When a hexagonal PbCdEu(11-20) slab (space group P6_3mc, hexagonal) (5.0-Å-thick slab) is calculated with r2SCAN, the largest spin moment on one atom is 6.572 μB. We ran r2SCAN on a Ge_{As} center (site 1 of 2) in tetragonal AgBa8As5 (space group I-4, tetragonal) (doped with 10% germanium) (remark: doubtful: differences from other cells or methods may come from unequal k-meshes, smearings or other settings) and found that its largest spin moment on one atom is 0.512 μB. We ran PBEsol+SOC on a tetragonal NiRb2Cl5(100) slab (space group I4mm, tetragonal) (7.0-Å-thick slab) and found that its largest spin moment on one atom is 0.649 μB and its largest orbital moment on one atom, in size is 0.018 μB. When the (010) surface of monoclinic gadolinium scandate (GdScO3) (space group P2_1/m, monoclinic) (7.7-Å-thick slab) is calculated with PBEsol, the largest spin moment on one atom is 6.843 μB. We ran PBEsol on monoclinic NiPtCe2Mg4 (space group Pm, monoclinic) and found that its largest spin moment on one atom is 0.509 μB. We ran r2SCAN on a cubic SnCr4S8(001) slab (space group F-43m, cubic) (10.0-Å-thick slab) and found that its largest spin moment on one atom is 2.890 μB. We ran PBEsol on a monoclinic BiMnCuSe3(100) slab (space group P2_1/m, monoclinic) (15.1-Å-thick slab) (remark: not the ground state) and found that its largest spin moment on one atom is 4.128 μB. In experiments on Ni2SiO4 (Pnma), the ordered moment is 2.03 μB (for Ni, 2 K, neutron powder diffraction). When γ-nickel orthosilicate is calculated with SCAN+rVV10, the largest spin moment on one atom is 1.674 μB. We ran PBEsol+U on Sr3ScCrO6 (space group R-3c) (remark: not the ground state) and found that its largest spin moment on one atom is 2.439 μB. When a Ru_{Ag} center in monoclinic silver carbonate (substituted fraction x = 1/12) is calculated with HSE12s (remark: doubtful: differences from other cells or methods may come from unequal k-meshes, smearings or other settings), the largest spin moment on one atom is 2.275 μB. When triclinic GaIn7GeP7 (space group P1, triclinic) (distant dopant pair) is calculated with optB86b-vdW, the largest spin moment on one atom is 0.001 μB. We ran HISS on tetragonal MnTl2Cl2Br4 (space group I4/mmm, tetragonal) and found that its largest spin moment on one atom is 3.546 μB. We ran PBEsol on a (110)-oriented film of RuBa2NaO6 (ca. 12 Å thick, outermost oxygen exchanged for carbon) and found that its largest spin moment on one atom is 1.039 μB. When rhombohedral CrCsSe2 (space group R-3m, rhombohedral) is calculated with LDA, the largest spin moment on one atom is 3.442 μB. When tetragonal BiSm2O2 (space group I4/mmm, tetragonal) is calculated with HSEsol, the largest spin moment on one atom is 4.892 μB. When tetragonal Fe4MnHf5 (space group P4/mmm, tetragonal) is calculated with r2SCAN+rVV10 (remark: doubtful), the largest spin moment on one atom is 0.967 μB. When rhombohedral Co3FeNbZr (space group R3m, rhombohedral) is calculated with mBEEF (remark: doubtful), the largest spin moment on one atom is 2.314 μB. When the (010) surface of Co2Pd6Ni (space group Fmmm) (11.1 Å film) is calculated with HSE06 (remark: doubtful: the cells may be in different spin or electronic states, so their differences needn't come from the stated change), the largest spin moment on one atom is 2.434 μB. We ran HSE06 on the (10-11) surface of InCrO3 (space group R-3) (8.6 Å film) and found that its largest spin moment on one atom is 2.534 μB. When tetragonal NbTiK2O6 (space group P4mm, tetragonal) is calculated with HISS, the largest spin moment on one atom is 0.550 μB. We ran PBEsol on an Er_{Sc} center in rhombohedral GaCo3Sc2 (space group R-3m, rhombohedral) (substituted fraction x = 1/8) and found that its largest spin moment on one atom is 2.605 μB. When triclinic InMnAgTe3 (space group P1, triclinic) is calculated with PBEsol, the largest spin moment on one atom is 4.132 μB. When tetragonal Cu2SrB2O6 (space group I4/mcm, tetragonal) is calculated with N12 (remark: not the ground state), the largest spin moment on one atom is 0.547 μB. We ran HSE06@PBE on a N_{O} center (site 6 of 8) in triclinic tin dioxide (SnO2) (space group P1, triclinic) (doped with 12.5% nitrogen) (remark: doubtful: differences from other cells or methods may come from unequal k-meshes, smearings or other settings) and found that its largest spin moment on one atom is 0.320 μB.